DFT results

BiSb2ScTe6 (R3m), Bi-site Pb, 1 in 4
functional: rVV10
calculated largest energy gap near the Fermi level: 0.294 eV
calculated energy separation between the highest filled and lowest empty states: 0.000 eV

zinc-blende InP (F-43m)
functional: DFT-HSE06
calculated largest energy gap near the Fermi level: 1.373 eV
calculated energy separation between the highest filled and lowest empty states: 1.373 eV
measured: band gap 1.35 eV (cubic (-43m))

3R β-CCuNS, C-site Ga, 1 in 8
functional: r2SCAN+rVV10
calculated largest energy gap near the Fermi level: 1.056 eV
calculated energy separation between the highest filled and lowest empty states: 0.063 eV
measured: CCuNS (β, R3m): optical gap 3.6 eV (p-type, absorption edge at 345 nm, diffuse reflectance)

NaPSe3 (P-1)
functional: DFT-HSE06
calculated largest energy gap near the Fermi level: 1.872 eV
calculated energy separation between the highest filled and lowest empty states: 1.872 eV

Na2CaGeCl6 (R3)
functional: DD-r2SCANH
calculated largest energy gap near the Fermi level: 6.528 eV
calculated energy separation between the highest filled and lowest empty states: 6.528 eV

Nb3O6Zr (R-3)
functional: HISS
calculated largest energy gap near the Fermi level: 2.360 eV
calculated energy separation between the highest filled and lowest empty states: 2.360 eV

ClN3Pb (P21/m)
functional: DD-RSH-CAM
calculated largest energy gap near the Fermi level: 4.542 eV
calculated energy separation between the highest filled and lowest empty states: 4.542 eV

hexagonal GaO3Y (P63cm), Ga-site Zn, 1 in 6
functional: DFT-HSE06
calculated largest energy gap near the Fermi level: 3.635 eV
calculated energy separation between the highest filled and lowest empty states: 1.095 eV
M_tot per cell: 1 μB
maximum atom-resolved spin moment: 0.199 μB

C2CdNiO6 (R-3), Ni-site Li, 1 in 7
functional: LDA+U
calculated largest energy gap near the Fermi level: 3.192 eV
calculated energy separation between the highest filled and lowest empty states: 0.000 eV

Cu2S3Si (Cm), S-site Se (next to 3 Cu and 1 Si), 1 in 18
functional: DFT (LDA)
calculated largest energy gap near the Fermi level: 1.217 eV
calculated energy separation between the highest filled and lowest empty states: 1.217 eV
measured: undoped Cu2S3Si (Cc): band gap 2.56 eV (powder)

CsK2Br3 (Immm), neutral Cs-on-K antisite, 30-atom cell
functional: revPBE0
calculated largest energy gap near the Fermi level: 6.408 eV
calculated energy separation between the highest filled and lowest empty states: 6.408 eV

GaInP2 (R3m), neutral P on the In site (site 1 of 4), 48-atom cell
functional: GAM
calculated largest energy gap near the Fermi level: 0.355 eV
calculated energy separation between the highest filled and lowest empty states: 0.110 eV
measured: undoped Ga0.5In0.5P (alloy, F-43m): band gap 1.85 eV (direct)

α-quartz SiO2 (P3221), Li substituting for Si, 4.17% Li
functional: DFT-HSE06
calculated largest energy gap near the Fermi level: 4.808 eV
calculated energy separation between the highest filled and lowest empty states: 1.136 eV
M_tot per cell: 3 μB
maximum atom-resolved spin moment: 0.711 μB
measured: undoped SiO2 (quartz, P3121): band gap 9.0 eV (approximate)

LiSe2V (R3m)
functional: DFT (LDA)
calculated largest energy gap near the Fermi level: 0.435 eV
calculated energy separation between the highest filled and lowest empty states: 0.435 eV

Ca2Cr2O5 (Cm)
functional: r2SCAN+rVV10
remark: not the ground state
calculated largest energy gap near the Fermi level: 0.280 eV
calculated energy separation between the highest filled and lowest empty states: 0.280 eV

GaIn7Se4Te4 (Pm), Te-site P (site 1 of 4), 1 in 8
functional: HSE06+D3(BJ)
calculated largest energy gap near the Fermi level: 0.406 eV
calculated energy separation between the highest filled and lowest empty states: 0.000 eV

Pb2S2SeSn (P1)
functional: DFT-HSE06
calculated largest energy gap near the Fermi level: 0.263 eV
calculated energy separation between the highest filled and lowest empty states: 0.263 eV

gamma-InSe (R3m)
functional: DFT-r2SCAN
calculated largest energy gap near the Fermi level: 0.866 eV
calculated energy separation between the highest filled and lowest empty states: 0.866 eV
measured: band gap 1.25 eV (γ, single crystal, 298 K, PL peak energy, exfoliated multilayer flake about 20 nm thick, photoluminescence)

tetragonal BiBrO (P4/nmm), neutral Br monovacancy, 24-atom cell
functional: HSE06+D3(BJ)
calculated largest energy gap near the Fermi level: 2.674 eV
calculated energy separation between the highest filled and lowest empty states: 0.000 eV
measured: undoped BiBrO (P4/nmm): band gap 2.6 eV (approximate value)

N3Sc2Y (Cmcm)
functional: DFT-HSE06
calculated largest energy gap near the Fermi level: 1.538 eV
calculated energy separation between the highest filled and lowest empty states: 1.538 eV

Cd4GaP7 (P1), far pair
functional: DFT-r2SCAN
remark: doubtful
calculated largest energy gap near the Fermi level: 0.296 eV

Hf3S8Sr2 (C2/m), S-site O (site 2 of 3), 1 in 16
functional: DFT-HSE06
calculated largest energy gap near the Fermi level: 2.694 eV
calculated energy separation between the highest filled and lowest empty states: 2.694 eV

CuNa5O2Te (P4/mmm), Te-site I, 1 in 4
functional: DFT-PBEsol
calculated largest energy gap near the Fermi level: 1.219 eV
calculated energy separation between the highest filled and lowest empty states: 0.000 eV

Na2TlNbO4 (I-42m), Ta substituting for Nb, 1 in 4
functional: DD-r2SCANH
calculated largest energy gap near the Fermi level: 5.564 eV
calculated energy separation between the highest filled and lowest empty states: 5.564 eV

As2Ba2Mg (Cmc21), Ba-site Rb (7-fold site), 1 in 12
functional: DFT-HSE06
remark: doubtful: the k-mesh, or the interpolation on it, may be too coarse
calculated largest energy gap near the Fermi level: 1.447 eV

Cd5HgS2Se4 (P3)
functional: DFT-HSE06
calculated largest energy gap near the Fermi level: 1.372 eV
calculated energy separation between the highest filled and lowest empty states: 1.372 eV

HgSe3TeZn3 (P3m1)
functional: DFT-HSE06
calculated largest energy gap near the Fermi level: 0.228 eV
calculated energy separation between the highest filled and lowest empty states: 0.228 eV

I4InNaRb2 (P2/m)
functional: r2SCAN+D4
calculated largest energy gap near the Fermi level: 3.130 eV
calculated energy separation between the highest filled and lowest empty states: 3.130 eV

SnGe2SiO8 (P2/m), neutral Si vacancy, 48-atom cell
functional: SCAN0
remark: doubtful
calculated largest energy gap near the Fermi level: 3.290 eV

cubic diamond (C), substitutional Se impurity, 1 in 54
functional: DSH
remark: doubtful: the moment doesn't fit the electron count, so bands are partly filled on this k-mesh
calculated largest energy gap near the Fermi level: 4.107 eV
calculated energy separation between the highest filled and lowest empty states: 0.000 eV
M_tot per cell: 0.750 μB
maximum atom-resolved spin moment: 0.148 μB
measured: undoped C (diamond, Fd-3m): band gap 5.48 eV (0 K)

Zn2STe (Cm), neutral Zn vacancy (site 5 of 6), 36-atom cell
functional: DFT-HSE06
calculated largest energy gap near the Fermi level: 1.195 eV
calculated energy separation between the highest filled and lowest empty states: 0.000 eV
measured: undoped ZnS0.5Te0.5 (alloy): band gap 2.36 eV

Cl2PtTe, neutral Te monovacancy in a sheet, 32-atom cell
functional: DFT-HSE06
calculated largest energy gap near the Fermi level: 2.712 eV
calculated energy separation between the highest filled and lowest empty states: 2.712 eV